molybdite (MoO3), nanosheet, 1L | DFT-LDA | conduction band minimum below the vacuum level: 7.03 eV; vs expt.: MoO3 (Pnma): electron affinity 6.4 eV
Nb3Te4 (P63/m), (0001) surface, 5.4 Å film | r2SCAN+rVV10 | density of states within about 0.2 eV of the Fermi energy: 0.486 states/eV per atom
WSSe (R3m), sheet, 1 layer | PBE+D3(BJ) (remark: doubtful) | conduction band minimum below the vacuum level: 3.94 eV
LaOSbZn, (100) slab, slab thickness of about 8 Å, indexed in the ordered cell, Sb atoms nearest the surface replaced with Bi | GGA-PBEsol | E_vac − E_VBM: 2.84 eV
ordered In0.5Ga0.5S0.5Se0.5 (R3m, No. 160) | PBE+D3(BJ) | effective mass of electrons: 0.12 m0
(110) fluorite-type Al2Cu surface (Fm-3m, No. 225), film thickness 10.1 Å | GGA-PBEsol | density of states within about 0.2 eV of the Fermi energy: 0.336 states/eV per atom
GaHg (P213), (001) surface, 11.4 Å film | GGA-PBE | work function: 4.14 eV
MoNiO6Sr2 (I4/m, No. 87) | GGA-PBEsol | maximum spin magnetic moment on a single atom: 1.559 μ_B; vs expt.: ordered moment 1.88 μB (for Ni, 20 K, neutron powder diffraction)
InO8V2Y (I-4, No. 82) | r2SCAN+rVV10 | harmonic average of the effective mass of holes over crystal directions: 2.320 m0
CoNiSi4 (Pmmn), (100) surface, 3.8 Å film | DFT-LDA | surface energy σ: 1.88 J/m2
(001) O2Ru surface (P42/mnm, No. 136), film thickness 15.5 Å | GGA-PBE | computed bandgap energy: 0.00 eV; vs expt.: bulk O2Ru (rutile, P42/mnm): band gap 0 eV (metallic, no gap)
wurtzite AlN | GGA-PBEsol | computed bandgap energy: 4.06 eV; vs expt.: band gap 6.28 eV (hexagonal, 0 K)
Ge2Si3 (P-1), Sb substituting for Ge (next to 2 Ge and 2 Si), 1 in 16 | GGA-PBEsol (remark: doubtful: it includes the strain energy of another functional's geometry) | substitutional energy: 0.80 eV
ordered W0.5Mo0.5Te2, P_{Te} center (site 2 of 4) in a sheet, doped with 12.5% phosphorus | GGA-PBEsol (remark: doubtful) | density of states within about 0.4 eV of the Fermi energy: 0.335 states/eV per atom
RuIr2NiSi8 (P2/m) | GGA-PBE | mean atomic volume: 15.0 A^3/atom
SeTe (P3221, No. 154), +1.6% biaxial strain in the (0001) plane | DFT-LDA | computed energy gap between occupied and unoccupied states: 0.197 eV | computed largest energy gap near the Fermi level: 0.296 eV; vs expt.: unstrained Se0.5Te0.5 (alloy, P3121): optical gap 0.75 eV (approximate, nominal composition, optical absorption)
SnCuO2 (P4mm) | optB88-vdW (remark: doubtful) | density of states within about 0.4 eV of the Fermi energy: 0.354 states/eV per atom
tetragonal LaVO4 (I41/amd), Zr substituting for V, 1 in 6 | GGA-PBE (remark: doubtful) | total spin moment ms of the cell: 0.986 μ_B
ordered Sn0.25Si0.75O2 (Immm, No. 71), In_{Sn} center, 1 of 4 replaced | GGA-PBEsol | substitutional energy: 2.41 eV
(100) antiferrodistortive O3SrTi surface, film thickness 8.2 Å | GGA-PBEsol | mean nearest-neighbor separation: 1.997 Å | slab thickness between the outermost nuclei: 7.526 Å | min. internuclear distance: 1.760 Å
Al3As2Sb (Cm, No. 8) | GGA-PBE | unit-cell edge length a: 7.215 Å | b lattice parameter: 12.52 Å | unit-cell parameter c: 4.168 Å | density ρ: 3.809 g/cm³ | mean nearest-neighbor separation: 2.515 Å | average distance from Sb to its 4 nearest neighbors: 2.665 Å
skutterudite CoAs3 (Im-3), neutral Co interstitial, 32-atom cell, Co-rich | GGA-PBE | defect formation enthalpy ΔHf: 1.38 eV
SeTeTi (P3m1, No. 156), nanosheet, 3-layer slab | PBE+D3(BJ) | density of states within about 0.2 eV of the Fermi energy: 0.421 states/eV per atom
ordered Sb2Se0.5S2.5, nanosheet | HSE03 (remark: doubtful: it includes the strain energy of another functional's geometry) | E_mix (reference: Sb2S3 and Sb2Se3 sheets of the same type): 2.030 meV/atom
As3Ga2In (Imm2, No. 44) | r2SCAN meta-GGA | computed bandgap energy: 0.24 eV
C3Ge4Si3 (Cm, No. 8), Sb_{Ge} center (site 3 of 4), 1 of 12 replaced | r2SCAN+D3(BJ) (remark: doubtful: it includes the strain energy of another functional's geometry) | substitutional energy: 1.58 eV
CoFe (Pm-3m, No. 221) | GGA-PBEsol | unit-cell edge length a: 2.797 Å | density ρ: 8.707 g/cm³ | mean nearest-neighbor separation: 2.423 Å | average distance from Co to its 8 nearest neighbors: 2.423 Å; vs expt.: a = 2.85 Å (simple cubic), density 8.23 g/cm³ (wairauite, calculated from X-ray cell)
LaNaO2 (I41/amd, No. 141) | GGA-PBE | compression modulus: 83 GPa
(101) NiZr2 surface (I4/mcm, No. 140), film thickness 10.0 Å | GGA-PBEsol | surface energy σ: 1.96 J/m2
(010) ordered AlP0.5As0.5 surface (Cm, No. 8), film thickness 9.9 Å | PBE+D3 | E_vac − E_VBM: 5.34 eV
Ge2S5SbSc (P3m1, No. 156), nanosheet, 1L | GLLB-SC | computed minimum direct band gap: 1.517 eV
FeTaO4 (C2/m) | LAK (remark: doubtful: it includes the strain energy of another functional's geometry) | formation energy: -2.66 eV per atom